Computed values

crystal  space group  case  method  remark  result  observed
W5TaCN5  P3m1  fixed TaNb5CN5 cell  DFT (PBEsol)  -  density of states N(E) averaged over approximately EF ± 0.4 eV 0.521 states/eV per atom  -
spinel In2NiS4  -  -  r2SCAN meta-GGA  -  density of states N(E) averaged over approximately EF ± 0.4 eV 0.395 states/eV per atom; spin polarization near the Fermi level -88.45 %; largest on-site spin moment 1.312 Bohr magnetons  -
TaMoS4  C2/m  +3% uniaxial strain along [010], other dimensions held  PBE+D3(BJ)  doubtful  density of states N(E) averaged over approximately EF ± 0.4 eV 0.423 states/eV per atom  -
MoV3Se8  C2/m  -2.4% biaxial strain in the (001) plane  DFT-LDA  -  density of states N(E) averaged over approximately EF ± 0.4 eV 0.723 states/eV per atom; spin polarization near the Fermi level 2.27 %; largest on-site spin moment 0.747 Bohr magnetons  -
VZr3S8  P2/m  -  DFT-LDA  -  density of states N(E) averaged over approximately EF ± 0.4 eV 0.339 states/eV per atom; spin polarization near the Fermi level 58.50 %; largest on-site spin moment 0.948 Bohr magnetons  -
CuMnO2  P4/mmm  at 1.5 GPa  DFT (PBE)  -  density of states N(E) averaged over approximately EF ± 0.4 eV 0.366 states/eV per atom; largest on-site spin moment 4.101 Bohr magnetons  CuMnO2 (triclinic, magnetically ordered, P-1) at ambient pressure: ordered moment 3.05 μB (powder, for Mn, earlier neutron diffraction)
MoTi2CN2  P-3m1  -  r2SCAN meta-GGA  -  density of states N(E) averaged over approximately EF ± 0.4 eV 0.389 states/eV per atom  -
Ga5AlN3Sb3  Pm  +1% biaxial strain in the (010) plane  DFT (PBE)  doubtful  density of states N(E) averaged over approximately EF ± 0.4 eV 0.141 states/eV per atom  -
NiPtGe  Pmn21  -  r2SCAN meta-GGA  -  density of states N(E) averaged over approximately EF ± 0.4 eV 0.240 states/eV per atom  -
InAu  P3m1  (0001) plane strained biaxially by -3%  revTPSS  -  density of states N(E) averaged over approximately EF ± 0.4 eV 0.335 states/eV per atom  -
Ag2Sb8O21  C2/m  -  r2SCAN meta-GGA  -  density of states N(E) averaged over approximately EF ± 0.4 eV 0.157 states/eV per atom  -
HfTiMo2Si8  Pm  +1.6% biaxial strain in the (100) plane  DFT (PBEsol)  -  density of states N(E) averaged over approximately EF ± 0.4 eV 0.430 states/eV per atom; strain energy 5.532 meV atom⁻¹; mean in-plane normal stress in the tension-positive convention 3.796 GPa  -
TaAlLiP3  Ama2  -  DFT-LDA  doubtful: the average over energy may be far from the value at the Fermi level itself, and can even change the other way  density of states N(E) averaged over approximately EF ± 0.4 eV 0.299 states/eV per atom  -
ordered Zr0.25Ti0.75Se2  Cmmm  -  r²SCAN+rVV10  -  density of states N(E) averaged over approximately EF ± 0.4 eV 0.223 states/eV per atom  -
Pt2TiCu9  P4/mmm  on the lattice of Pt2NiCu9  DFT (PBEsol)  -  density of states N(E) averaged over approximately EF ± 0.4 eV 0.593 states/eV per atom  -
Cl  -  two-dimensional structure  rev-vdW-DF2  -  density of states N(E) averaged over approximately EF ± 0.4 eV 0.514 states/eV per atom  -
BiPb11  Pmm2  -  DFT (PBE)  doubtful  density of states N(E) averaged over approximately EF ± 0.4 eV 0.464 states/eV per atom  -
Nb2CN  Fd-3m  -  WC  -  density of states N(E) averaged over approximately EF ± 0.4 eV 0.360 states/eV per atom  -
ordered W0.5Mo0.5B2  P-6m2  -  DFT (PBEsol)  -  density of states N(E) averaged over approximately EF ± 0.4 eV 0.264 states/eV per atom  -
NiCoFe2B4  Pm  shear strain of +1.8% between the [001] and [010] directions  DFT (PBEsol)  -  density of states N(E) averaged over approximately EF ± 0.4 eV 0.566 states/eV per atom; spin polarization near the Fermi level -34.34 %; largest on-site spin moment 0.779 Bohr magnetons; strain energy 1.614 meV atom⁻¹; stress in shear 3.755 GPa  -
Nb5TaC5  Cm  -  DFT (PBEsol)  -  density of states N(E) averaged over approximately EF ± 0.4 eV 0.347 states/eV per atom  -
Sn3CuAu2  R-3c  under an applied pressure of 3 GPa  WC  doubtful: the average over energy may be far from the value at the Fermi level itself, and can even change the other way  density of states N(E) averaged over approximately EF ± 0.4 eV 0.339 states/eV per atom  -
ordered SnMoS3.5Se0.5  P3m1  -  PBE+D3(BJ)  -  density of states N(E) averaged over approximately EF ± 0.4 eV 0.187 states/eV per atom  -
Nb2TaVN4  P-6m2  ordered P-6m2 structure with 18% unlike-atom pairs  DFT (PBEsol)  -  density of states N(E) averaged over approximately EF ± 0.4 eV 0.185 states/eV per atom; energy relative to the P3m1 ordering with 9% unlike pairs 0.780 meV atom⁻¹  -
SrLaNiO4  Cmcm  -  PW91  -  density of states N(E) averaged over approximately EF ± 0.4 eV 0.222 states/eV per atom  -
Ni3CoSi8  Pmmm  (001)-plane biaxial strain: +2%, cell clamped out of plane  DFT (PBE)  -  density of states N(E) averaged over approximately EF ± 0.4 eV 0.236 states/eV per atom; strain energy 11.07 meV atom⁻¹; mean in-plane normal stress in the tension-positive convention 6.429 GPa  -
TaMoSeTe3  P-3m1  -  optB88-vdW  doubtful  density of states N(E) averaged over approximately EF ± 0.4 eV 0.453 states/eV per atom  -
AlTa3C2 MAX phase  -  (10-10)-plane biaxial strain: +1.5%, cell clamped out of plane  DFT (PBEsol)  -  density of states N(E) averaged over approximately EF ± 0.4 eV 0.211 states/eV per atom; strain energy 9.940 meV atom⁻¹; mean in-plane normal stress in the tension-positive convention 7.928 GPa  -
Sn2MoTaS8  Pmm2  (010)-plane biaxial strain: +1%, cell clamped out of plane  r2SCAN meta-GGA  -  density of states N(E) averaged over approximately EF ± 0.4 eV 0.330 states/eV per atom  -
filled skutterudite Fe4LaP12  -  -  DFT (PBE)  -  density of states N(E) averaged over approximately EF ± 0.4 eV 0.309 states/eV per atom  -
Fe2CoO4  Fd-3m  (001) plane strained biaxially by -2%  DFT (PBEsol)  -  density of states N(E) averaged over approximately EF ± 0.4 eV 0.803 states/eV per atom; spin polarization near the Fermi level -90.81 %; largest on-site spin moment 2.136 Bohr magnetons; strain energy 5.537 meV atom⁻¹; mean in-plane normal stress in the tension-positive convention -4.636 GPa  -
TaTiSi  Pnma  -  WC  -  density of states N(E) averaged over approximately EF ± 0.4 eV 0.579 states/eV per atom  -